Formula; Symmetry; Theory; Result; measured
AuIrS₂; No. 13; r²SCAN; "calculated smallest direct gap 0.68 eV; calculated band gap with SOC 0.67 eV"; -
ZrMo2O8; P-3m1; GW (G₀W₀@r²SCAN); "calculated smallest direct gap 5.40 eV; Z factor at the valence band edge 0.74; Z(CBM) 0.79; calculated band gap with SOC 5.29 eV; calculated spin-orbit-corrected direct band-gap energy 5.35 eV"; -
antimony trifluoride; No. 62; r²SCAN+rVV10; "calculated smallest direct gap 5.45 eV; calculated band gap with SOC 5.38 eV"; SbF3 (Ama2): optical gap = 4.3 eV (UV-vis-NIR absorption edge)
RbGdTeS; R3m; HSE06; "calculated smallest direct gap 2.03 eV; calculated band gap with SOC 1.81 eV"; -
BaCeAgS3; Cmcm; HSE06; calculated smallest direct gap 2.81 eV; -
BaF₅Ga; No. 15; r²SCAN; calculated smallest direct gap 6.83 eV; -
CdHgSe₂; No. 160; HSE06; "calculated smallest direct gap 0.53 eV; calculated band gap with SOC 0.41 eV; calculated spin-orbit-corrected direct band-gap energy 0.41 eV"; -
La3AsTe6; Cmc21; HSE06; "calculated smallest direct gap 1.17 eV; calculated band gap with SOC 0.98 eV; calculated spin-orbit-corrected direct band-gap energy 1.11 eV"; -
cobalt pyroarsenate; No. 8; HSE06; calculated smallest direct gap 3.82 eV; -
AcHLiN; No. 129; HSE06; "calculated smallest direct gap 1.85 eV; calculated band gap with SOC 1.20 eV; calculated spin-orbit-corrected direct band-gap energy 1.60 eV"; -
KBi4F13; I-4; r²SCAN; "calculated smallest direct gap 5.91 eV; calculated band gap with SOC 4.92 eV"; -
Cl₂FRbSn; No. 11; r²SCAN+rVV10; "calculated smallest direct gap 3.65 eV; calculated band gap with SOC 3.37 eV"; -
O₄Rb₅Sc; No. 59; r²SCAN; calculated smallest direct gap 2.22 eV; -
KAcTiS4; P21/m; HSE06; "calculated smallest direct gap 3.23 eV; calculated band gap with SOC 3.14 eV; calculated spin-orbit-corrected direct band-gap energy 3.22 eV"; -
C13H17BCl2N2; Cc; HSE06; "calculated smallest direct gap 4.95 eV; calculated band gap with SOC 4.94 eV"; -
Br₄FrKMn; No. 11; r²SCAN+U+rVV10; "calculated smallest direct gap 3.99 eV; calculated band gap with SOC 3.93 eV"; -